{"formula": "SnGeO4 (010) surface", "sg": "No. 14", "case": "d_slab = 9.4 Å", "xc": "PBE0@PBE", "VBM depth below vacuum [eV]": 9.79}
{"formula": "InAs (indium(III) arsenide)", "case": "(110) thin film, approximately 13 Å thick", "xc": "LDA", "VBM depth below vacuum [eV]": 5.03}
{"formula": "GeSb2SeTe3", "case": "free-standing 2D crystal", "xc": "PBE", "remark": "doubtful", "VBM depth below vacuum [eV]": 4.30}
{"formula": "ZnCdSb4 (110) surface", "sg": "No. 22", "case": "d_slab = 6.9 Å", "xc": "PBE", "VBM depth below vacuum [eV]": 4.40}
{"formula": "pyrite-type zinc diselenide (110) surface", "case": "d_slab = 9.0 Å", "xc": "LDA", "VBM depth below vacuum [eV]": 5.44}
{"formula": "In2SeS", "sg": "Cm", "case": "sheet, 1 layer", "xc": "r²SCAN+rVV10", "VBM depth below vacuum [eV]": 6.44}
{"formula": "SnS2 (tin(IV) sulfide)", "sg": "No. 227", "case": "(001) surface plane, d_slab = 5.2 Å", "xc": "PBEsol", "VBM depth below vacuum [eV]": 5.91, "lab value": "SnS2 (2H polytype, hexagonal layered, P-3m1): ionisation energy = 6.44 eV (single crystal, (001) face, 300 K, XPS valence band and secondary electron cut-off)"}
{"formula": "InBPAs", "sg": "P3m1", "case": "(11-20) surface, 7.4 Å film", "xc": "revPBE", "VBM depth below vacuum [eV]": 4.66}
{"formula": "ScAlN2", "sg": "P4/mmm", "case": "(110) surface, 8.6 Å film", "xc": "r²SCAN", "VBM depth below vacuum [eV]": 3.73}
{"formula": "GaAlO3", "sg": "R3c", "case": "(11-20) surface, 7.3 Å film", "xc": "PBE+D3(BJ)", "VBM depth below vacuum [eV]": 7.06}
{"formula": "GaIn5Te3Se3", "case": "free-standing 2D crystal", "xc": "r²SCAN", "VBM depth below vacuum [eV]": 5.83}
{"formula": "bismuthinite (bismuth trisulfide)", "sg": "No. 62", "case": "free-standing 2D crystal, 2 monolayers", "xc": "LDA", "VBM depth below vacuum [eV]": 5.91}
{"formula": "Bi2Pb2Te5 (010) surface", "sg": "No. 8", "case": "d_slab = 12.7 Å", "xc": "PBEsol", "VBM depth below vacuum [eV]": 4.82}
{"formula": "alpha-gallia (10-11) surface", "sg": "No. 167", "case": "d_slab = 6.3 Å", "xc": "HSE06@PBE", "VBM depth below vacuum [eV]": 8.91}
{"formula": "ZrO2", "case": "(100) film, about 8 Å thick, with S for the outermost O", "xc": "PBEsol", "VBM depth below vacuum [eV]": 6.57}
{"formula": "InGaS2", "case": "sheet", "xc": "PBE", "remark": "doubtful", "VBM depth below vacuum [eV]": 6.35}